{"formula": "Mg4CdTe5", "sg": "I-4m2", "xc": "HSE06+D3", "volume per atom [Å^3/atom]": 32}
{"formula": "orthorhombic Th2Si3S", "sg": "No. 63", "xc": "LDA", "volume per atom [Å^3/atom]": 21}
{"formula": "triclinic TaNbS6", "sg": "No. 2", "xc": "r²SCAN+rVV10", "volume per atom [Å^3/atom]": 19}
{"formula": "triclinic Co3Ir", "sg": "No. 2", "xc": "r2SCAN", "volume per atom [Å^3/atom]": 12}
{"formula": "orthorhombic TlCO3", "sg": "No. 63", "xc": "r2SCAN", "volume per atom [Å^3/atom]": 14}
{"formula": "Sr4ThB10C10", "sg": "P4/m", "xc": "PBEsol", "volume per atom [Å^3/atom]": 11}
{"formula": "rhombohedral Ge2As2Te5", "sg": "No. 160", "xc": "rev-vdW-DF2", "volume per atom [Å^3/atom]": 28}
{"formula": "BaLa2Ni3Sn6", "sg": "Cmcm", "xc": "r2SCAN", "volume per atom [Å^3/atom]": 24}
{"formula": "cubic Nd3Cu3Sb4", "sg": "No. 220", "xc": "r²SCAN+rVV10", "volume per atom [Å^3/atom]": 23}
{"formula": "orthorhombic zinc silicon diarsenide", "sg": "No. 26", "xc": "r2SCAN", "volume per atom [Å^3/atom]": 21}
{"formula": "monoclinic Pb18Ti5TeO36", "sg": "No. 8", "xc": "r²SCAN+rVV10", "volume per atom [Å^3/atom]": 15}
{"formula": "monoclinic BiZn3O3F5", "sg": "No. 11", "xc": "r²SCAN+rVV10", "volume per atom [Å^3/atom]": 12}
{"formula": "α-diarsenic triselenide", "experimental value": "volume = 25.93 Å³/atom (diffraction)", "xc": "r²SCAN+D4", "volume per atom [Å^3/atom]": 28}
{"formula": "tetragonal Mg2Ti3Pt23", "sg": "No. 99", "xc": "r2SCAN", "volume per atom [Å^3/atom]": 15}
{"formula": "tetragonal AgMn2InTe4", "sg": "No. 121", "xc": "r²SCAN+rVV10", "volume per atom [Å^3/atom]": 32}
{"formula": "hexagonal KBaScSiO5", "sg": "No. 194", "xc": "r2SCAN", "volume per atom [Å^3/atom]": 15}
{"formula": "MnCoSb", "sg": "P4/nmm", "xc": "r2SCAN", "volume per atom [Å^3/atom]": 17}
{"formula": "orthorhombic SrLaRu2O6", "sg": "No. 31", "xc": "r2SCAN", "volume per atom [Å^3/atom]": 12}
{"formula": "triclinic Ca2PbHfSi2O10", "sg": "No. 2", "xc": "r2SCAN", "volume per atom [Å^3/atom]": 13}
{"formula": "tetragonal Cd2OS", "sg": "No. 122", "xc": "r2SCAN", "volume per atom [Å^3/atom]": 20}
{"formula": "GeBi4Br2", "sg": "R-3m", "xc": "r²SCAN+D4", "volume per atom [Å^3/atom]": 32}
{"formula": "orthorhombic titanium oxynitrate", "sg": "No. 43", "xc": "HSE06", "volume per atom [Å^3/atom]": 12}
{"formula": "La8PdTa7O31F", "sg": "P1", "xc": "r²SCANh", "volume per atom [Å^3/atom]": 14}
{"formula": "hexagonal Y3Cu5", "sg": "No. 189", "xc": "r2SCAN", "volume per atom [Å^3/atom]": 20}